MgAu2O4 (space group I41/a) by HSE06 hybrid DFT -> average volume per atom 12 Å^3/atom
wurtzite-derived zinc titanium nitride by r²SCAN+rVV10 -> average volume per atom 12 Å^3/atom
NbCdBa2O6 (space group I4/m, tetragonal) by r2SCAN meta-GGA -> average volume per atom 15 Å^3/atom
Bi13O20 (space group P23, cubic) by r2SCAN meta-GGA -> average volume per atom 17 Å^3/atom [observed: Bi13O20 (I23): volume 16.32 Å³/atom (diffraction)]
tungsten trioxide (space group Pnma, orthorhombic) by r²SCAN+rVV10 -> average volume per atom 12 Å^3/atom [observed: WO3 (P21/c): volume 13.24 Å³/atom (diffraction)]
Ga2Ta3 (space group P4/mbm, tetragonal) by r²SCAN+rVV10 -> average volume per atom 16 Å^3/atom
Sm8Si4O14Te5Se (space group I4_1/amd, tetragonal) by r²SCANh -> average volume per atom 17 Å^3/atom
Sn2Cd2GeTe3Se2 (space group R3m, rhombohedral) by r2SCAN meta-GGA -> average volume per atom 31 Å^3/atom
MgAl4HfN6 (space group Cm) by r2SCAN meta-GGA -> average volume per atom 11 Å^3/atom
V2CoNa2KO8 (space group P-3, trigonal) by r²SCAN+rVV10 -> average volume per atom 12 Å^3/atom
W2V2BiSmO12 (space group P2_1, monoclinic) by r²SCAN+U -> average volume per atom 12 Å^3/atom
beryllium orthovanadate (space group C2, monoclinic) by r2SCAN meta-GGA -> average volume per atom 10 Å^3/atom
Bi3S4 (space group R-3m) by r2SCAN meta-GGA -> average volume per atom 27 Å^3/atom
HgBa2TeO6 (space group Fm-3m, cubic) by r2SCAN meta-GGA -> average volume per atom 15 Å^3/atom
ZnMgSe2 (space group Pmn2_1, orthorhombic) by r²SCAN+rVV10 -> average volume per atom 24 Å^3/atom
Li2Ta2TeO9 (space group R3c) by HSE06 hybrid DFT -> average volume per atom 10 Å^3/atom
KMgBr3 (space group Pnma) by r²SCAN+rVV10 -> average volume per atom 28 Å^3/atom
double perovskite Cs2AgGaBr6 (space group Fm-3m) by r²SCAN+rVV10 -> average volume per atom 31 Å^3/atom
Ba16GeO17 (space group P1, triclinic) by r²SCAN+rVV10 -> average volume per atom 21 Å^3/atom
Sr3Se8 (space group P2_1/c, monoclinic) by r²SCAN+rVV10 -> average volume per atom 27 Å^3/atom
SnC2 (space group Pa-3, cubic) by DFT (PBEsol) -> average volume per atom 13 Å^3/atom
Nb2VMoSe6 (space group P63/mcm) by r2SCAN meta-GGA -> average volume per atom 21 Å^3/atom
copper antimony ditelluride (space group P3m1, trigonal) by r²SCAN+rVV10 -> average volume per atom 28 Å^3/atom
V3ZnMgPb2KO12 (space group Ibca, orthorhombic) by r²SCAN+U -> average volume per atom 13 Å^3/atom